DFT results

- tetragonal Fe<sub>6</sub>PdNi (P4/mmm), -4.5% biaxial strain in the (001) plane, other dimensions held: EAM (force field) (remark: doubtful: it relaxed to a cell whose proportions differ from the given one's by over 8%) strain energy per atom 59.90 meV atom⁻¹, mean biaxial stress (tension positive) -19.34 GPa
- tetragonal Sr<sub>2</sub>TiRuO<sub>6</sub> (P4/mcc): GGA-PBE (remark: doubtful) energy relative to the I4/m ordering 6.576 meV atom⁻¹
- wurtzite magnesia (P6<sub>3</sub>mc): rigid-ion Morse (force field) cell volume per atom 12.1 Å³ per atom [lab value: MgO (Fm-3m): volume 9.35 Å³/atom (300 K, diffraction)]
- cubic germanium(IV) nitride (Fd-3m), on the lattice of Si3N4: GGA-PBE lowest zone-centre optic mode frequency (negative when imaginary) 162.1 cm^-1, ⟨ε<sub>∞</sub>⟩ 5.731, directionally averaged long-wavelength refractive index 2.394, linear birefringence (e-ray index minus o-ray index) 0.000 [lab value: Ge3N4 (phase not stated): refractive index 2.11 (sputtered film, transparent only above 800 nm)]
- orthorhombic HfCoP (Pnma): GGA-PBEsol density 11.27 g/cm3, mean NN distance 2.384 Å, unit-cell parameter a 6.207 Å, unit-cell parameter b 3.635 Å, c 7.012 Å, mean Hf-site bond distance (CN = 13) 2.800 Å [lab value: a = 6.295, b = 3.668, c = 7.175 Å (on the paper's own axes)]
- TaCo (Pm-3m): SCAN (remark: not the ground state) mean magnitude of the group velocity on the Fermi surface 4.871 10⁵ m/s, spin polarization near the Fermi level 28.85 %, highest spin magnetic moment among all atomic sites 1.608 Bohr magnetons
- CsCl-type CuZr: revPBE (remark: doubtful) net spin moment 0.20 μB/atom
- CuV2S4 (Fd-3m), -1% biaxial strain in the (110) plane: GGA-PBEsol (remark: doubtful: the average over energy may be far from the value at the Fermi level itself, and can even change the other way) near-Fermi-level density of states (DOS, window half-width ≈ 0.4 eV) 0.823 states/eV per atom
- Cu2InScO4 (P-3m1): GGA-PBEsol theoretical minimum vertical band gap 1.155 eV
- orthorhombic Sr<sub>2</sub>TeCl<sub>2</sub> (Ibam): GGA-PBE density 3.051 g/cm3, mean NN distance 2.972 Å, unit-cell parameter a 8.031 Å, unit-cell parameter b 10.66 Å, c 9.505 Å, mean Te-site bond distance (CN = 4) 3.233 Å
- tetragonal Au<sub>8</sub>O<sub>3</sub>S (P-42m): GGA-PBEsol average electron effective mass 0.60 m_e
- tetragonal Mn<sub>2</sub>CoPd (P4/mmm): PET-OMat-S (machine-learned potential) formation energy per atom -0.10 eV per atom
- tetragonal TaSbSe<sub>5</sub> (I4mm): GGA-PBE cell volume per atom 48.3 Å³ per atom
- monoclinic VPtTe<sub>4</sub> (P2/m): optB88-vdW net spin moment 0.27 μB/atom
- CdIn2GeO6 (P-6m2): SevenNet-l3i5 (machine-learned potential) c<sub>44</sub> 36.93 GPa, Voigt-Reuss-Hill Poisson ratio ν<sub>VRH</sub> 0.366, longitudinal sound velocity v<sub>l</sub> (polycrystalline) 4.809 km/s, transverse sound velocity v<sub>t</sub> of the polycrystalline aggregate 2.213 km/s, elastic Debye temperature θ<sub>D</sub> 311.3 K
- chalcopyrite AGS (I-42d), started as Cc: GGA-PBE (remark: without LO-TO splitting) maximum zone-center phonon frequency (no LO-TO splitting) 333 cm^-1 [lab value: highest zone-centre phonon 368 cm⁻¹ (a transverse E mode)]
- orthorhombic Nb<sub>2</sub>CrN<sub>3</sub> (Immm), at 3 GPa: PET-OMat-S (machine-learned potential) cell volume per atom 10.2 Å³ per atom
- LuTaO4 (P21): GGA-PBE mean Lu-site bond distance (CN = 7) 2.256 Å
- InGaAlSb3 (P3m1): GGA-PBE cell volume per atom 32.5 Å³ per atom
- hexagonal WTiSe<sub>2</sub>Te<sub>2</sub> (P-6m2): rev-vdW-DF2 density 7.615 g/cm3, mean NN distance 2.663 Å, unit-cell parameter a 3.448 Å, c 13.66 Å, mean Ti-site bond distance (CN = 6) 2.749 Å
- Pb3SnTi2O9 (Cm): SevenNet-l3i5+D3(BJ) (machine-learned potential) lowest zone-centre optic mode frequency (negative when imaginary) -35.64 cm^-1
- rock-salt CdS (Fm-3m): PET-MAD-S 1.6 (machine-learned potential) cell volume per atom 20.2 Å³ per atom [lab value: CdS (F-43m): volume 24.81 Å³/atom (diffraction)]
- Re6PbGeC2 (P4/mmm): GGA-PBEsol formation energy per atom 0.65 eV per atom
- trigonal MgSiNSb (P3m1), +2% uniaxial strain along [0001], other dimensions held: RPBE (remark: without LO-TO splitting) maximum zone-center phonon frequency (no LO-TO splitting) 821 cm^-1
- gamma-molybdenum monocarbide: GGA-PBEsol unit-cell parameter a 2.890 Å, c 2.807 Å, density 8.826 g/cm3, mean NN distance 2.181 Å [lab value: a = 2.9, c = 2.82 Å (γ, WC type, phase in sintered diamond-Mo composite, X-ray diffraction), density 8.7 g/cm³ (γ, hexagonal)]
- orthorhombic hafnium orthosilicate (Cmmm), +1.5% uniaxial strain along [001]: PET-OMat-S (machine-learned potential) lowest zone-centre optic mode frequency (negative when imaginary) 140.9 cm^-1
- monoclinic Zr<sub>2</sub>NbN<sub>3</sub> (C2/c): GGA-PBE formation energy per atom -1.51 eV per atom
- orthorhombic Ti<sub>2</sub>NbMoSi<sub>4</sub> (Pmm2): PET-OMAD-S (machine-learned potential) cell volume per atom 14.7 Å³ per atom
- monoclinic ordered PdGe<sub>0.5</sub>Si<sub>0.5</sub> (P2<sub>1</sub>): GGA-PBEsol shortest Pd–X distance (X in the first shell) 2.428 Å, maximum first-shell Pd–neighbour separation r<sub>max</sub> 3.146 Å
- Hf2GeSiO8 (Pmmm): LDA theoretical minimum vertical band gap 1.033 eV
- hafnium nitride bromide, 2D sheet, +1% biaxial strain in its plane: GGA-PBE theoretical minimum vertical band gap 2.073 eV
- monoclinic ordered Ga<sub>0.75</sub>Al<sub>0.25</sub>Sb (Pm): GGA-PBEsol density 5.223 g/cm3, mean NN distance 2.650 Å